CuRh$_3$ (P4/mmm, no. 123)
functional: TPSS
energy of formation: 0.04 eV/atom

Sn$_2$LiAgBr$_6$ (R3, no. 146)
functional: LDA
mean electron mass: 0.88 m_e

NiAs-type ScTe (P63/mmc), -1% uniaxial strain along [1-100]
functional: HSE06
remark: without LO-TO splitting
top optical phonon: 219 cm-1

AuLiZn$_6$Pt$_4$ (I4/mmm, no. 139)
functional: vdW-DF
density of states within about 0.4 eV of the Fermi level: 0.217 states/eV per atom

SnAlS$_2$ (R-3m, no. 166)
functional: AM05
energy of formation: -0.70 eV/atom

In$_2$Mg$_6$N (P4/mmm, no. 123)
functional: r2SCAN
phonon-limited resistivity at 300 K: 13.0 μΩ cm

La$_3$As$_2$Bi (P-3m1, no. 164), same cell size and shape as Y$_3$As$_2$Bi
functional: PBEsol
density of states within about 0.2 eV of the Fermi level: 0.271 states/eV per atom

zinc blende ZnS
functional: PBEsol+D3(BJ)
volume: 18.7 Å³/atom
expt.: volume = 19.84 Å³/atom (diffraction)

PdMo$_4$Si$_5$ (P4/mmm, no. 123)
functional: HSE06
density of states within about 0.2 eV of the Fermi level: 0.630 states/eV per atom

Pb$_4$Rb$_3$CsI$_{12}$ (Pm, no. 6)
functional: r2SCAN
energy of formation: -1.33 eV/atom

NiCo$_5$Nb$_2$ (Cmmm, no. 65)
functional: PBEsol
density of states within about 0.4 eV of the Fermi level: 1.196 states/eV per atom
spin polarisation near the Fermi level: -31.53 %
shear modulus (Hill average): 102.2 GPa
Young's modulus (Hill average): 267.6 GPa
highest zone-centre vibration of the computed cell: 261.0 cm⁻¹
largest spin moment on one atom: 0.998 μB

Al$_2$AgBa (R-3m, no. 166)
functional: PET-OMat-S (machine-learned potential)
elastic constant C44: 17.23 GPa
Poisson's ratio (Hill average): 0.270
longitudinal speed of sound in a polycrystal: 3.873 km/s
transverse speed of sound in a polycrystal: 2.174 km/s
elastic Debye temperature: 239.2 K

CuPdLa$_2$ (P4/mmm, no. 123)
functional: HSE06
elastic constant C13: 43.33 GPa
elastic constant C33: 93.37 GPa
elastic constant C44: 11.89 GPa
Poisson's ratio (Hill average): 0.369
longitudinal speed of sound in a polycrystal: 3.340 km/s
transverse speed of sound in a polycrystal: 1.522 km/s

BaAl2O4 (P6322), +0.75% uniaxial strain along [1-100]
functional: r²SCAN+rVV10
energy relative to the unstrained cell: 0.287 meV/atom
uniaxial stress, positive in tension: 0.833 GPa

CuLaOS (P4/nmm, no. 129)
functional: PBEsol
energy of formation: -2.14 eV/atom

SrHOBr (P3m1, no. 156)
functional: LDA
volume: 17.7 Å³/atom

MgBa$_2$P$_2$ (Cmc2$_1$, no. 36)
functional: r2SCAN
theoretical band gap: 1.25 eV

β-TaNO
functional: PBEsol
static permittivity: 26.2

VPd2Zn (P4/mmm)
functional: mBEEF
volume: 13.9 Å³/atom

GdOCl (P4/nmm, no. 129)
functional: PBEsol
energy of formation: -2.49 eV/atom
expt.: formation enthalpy = -983.7 kJ/mol, or -3.398 eV/atom (tetragonal, 298 K)

AlYPAs (R3m, no. 160)
functional: MS1
theoretical smallest direct gap: 1.974 eV

C$_3$IN (P2$_1$/m, no. 11)
functional: r²SCAN+rVV10+SOC
remark: doubtful: it relaxed to a cell whose proportions differ from the given one's by over 8%
energy of formation: 0.73 eV/atom

Sn$_2$SiC$_3$ (Imm2, no. 44)
functional: LDA
Vickers hardness (empirical estimate): 17.32 GPa
longitudinal speed of sound in a polycrystal: 7.181 km/s
transverse speed of sound in a polycrystal: 4.346 km/s
elastic Debye temperature: 597.0 K

W$_2$AlTa (Fm-3m, no. 225)
functional: r2SCAN
volume: 16.1 Å³/atom